Simulation summary

1. ordered Cd₀.₅Hg₀.₂₅Zn₀.₂₅Se (Cm, #8), (001) biaxial strain, ε = -1%: PET-OMat-S (machine-learned potential) average volume per atom 28 A^3/atom
2. ordered MgSn₀.₅Si₀.₅N₂ (I-4, #82), (001) biaxial strain, ε = -1%: DFT-PBEsol length of lattice vector a 4.664 Å, c 8.920 Å, density 4.304 g/cm^3, average nearest-neighbor distance 1.881 Å, minimum first-shell coordination distance d_min of N 1.764 Å, distance from nitrogen to the furthest atom in its first coordination sphere 1.764 Å
3. ordered Ge₀.₂₅Si₀.₇₅ (R3m, #160), at a pressure of 2 GPa: GW (G₀W₀@PBE) calculated Eg (direct) 1.847 eV
4. ordered Ba₀.₅Ca₀.₅TiO₃ (Amm2, #38), (001) biaxial strain, ε = +1%: DFT-PBE calculated bandgap energy 2.2 eV
5. Tb₂Ni₂Cd (P4/mbm, #127): DFT-PBE average volume per atom 20 A^3/atom
6. ZrMoCS (P-6m2, #187), (0001) biaxial strain, ε = +1%: DFT-PBEsol average volume per atom 14 A^3/atom
7. ordered AgAl₀.₅Ga₀.₅S₂ (I-4, #82): PBEsol+D3(BJ) average volume per atom 20 A^3/atom
8. zinc tungsten oxide (ZnWO₄) (P2/c, #13), (001) biaxial strain, ε = +1%: DFT-PBE length of lattice vector a 4.786 Å, lattice constant b 5.877 Å, c 4.940 Å, density 7.489 g/cm^3, average nearest-neighbor distance 1.894 Å, minimum first-shell coordination distance d_min of W 1.814 Å; vs measured: ZnWO4 (P2/c): a = 4.689 Å (single crystal, 293 K, single-crystal X-ray diffraction, on the paper's own axes); unstrained ZnWO4 (P2/c): density 7.8 g/cm³ (experimental density)
9. Mn2CrCo (Pmm2): PET-OMat-S (machine-learned potential) lowest ω_opt(Γ) (< 0 if imaginary) 140.5 1/cm
10. ordered Ge₀.₇Si₀.₃ (R3m, #160), at a pressure of 0.5 GPa: DFT (LDA) calculated bandgap energy 0.4 eV
11. cubic vanadium mononitride: DFT-r2SCAN average volume per atom 9 A^3/atom; vs measured: volume 8.79 Å³/atom (diffraction)
12. Co₂Ni₃Si₁₀ (I4/mmm, #139): LAK density of electronic states g(E) within roughly 0.4 eV on either side of the Fermi level 0.156 states/eV per atom
13. WTa₃Si₄ (Pmm2, #25): PET-MAD-S 1.6 (machine-learned potential) (remark: doubtful: it relaxed to a cell whose proportions differ from the given one's by over 8%) enthalpy of formation -0.2 eV per atom
14. ordered ZrSe₁.₇₅S₀.₂₅, sheet, in the Mo₄Se₇S lattice: DFT-PBE E_vac − EF 5.3 eV
15. YInAlN3 (I4mm): PET-OMat-S (machine-learned potential) average volume per atom 12 A^3/atom
16. caesium magnesium fluoride (CsMgF₃) (Pm-3m, #221), +3% [111] uniaxial strain, lateral dimensions fixed: PBE+D3(BJ) me* 0.44 m_e